Computed values

strontium dihydride in Fm-3m; PBE+D3(BJ); atomic volume 16.5 Å³/atom; vs measured: SrH2 (Pnma): volume = 14.93 Å³/atom (293 K, diffraction)
platinous sulfide in P4_2/mmc; PBEsol; atomic volume 18.3 Å³/atom; vs measured: volume = 18.36 Å³/atom (diffraction)
Na2O in Fm-3m; PBE+D3; atomic volume 14.0 Å³/atom; vs measured: volume = 14.25 Å³/atom (diffraction)
AlBN2 in Cm, -1% biaxial strain in the (001) plane; LDA; atomic volume 8.6 Å³/atom
Ti2CO in R-3m; LDA; atomic volume 9.5 Å³/atom
alpha-quartz SiO2 in P3121, +3% biaxial strain in the (0001) plane; PBEsol; atomic volume 13.6 Å³/atom; vs measured: unstrained SiO2 (P3221): volume = 13.03 Å³/atom (diffraction)
half-Heusler TiCoSb in F-43m, at 4 GPa; PBEsol; atomic volume 16.0 Å³/atom
zinc-blende beryllium selenide, at 4 GPa; LDA; atomic volume 15.8 Å³/atom
AlBP2 in P3m1; RPBE; atomic volume 16.4 Å³/atom
antifluorite dilithium sulfide; PET-MAD-S 1.6 (machine-learned potential); atomic volume 15.3 Å³/atom; vs measured: volume = 15.62 Å³/atom (diffraction)
2H-ScCuO2 in P63/mmc; PET-MAD-S 1.6 (machine-learned potential); atomic volume 12.7 Å³/atom; vs measured: volume = 12.79 Å³/atom (300 K, diffraction)
BeZnS2 in P-4m2; LDA; atomic volume 16.1 Å³/atom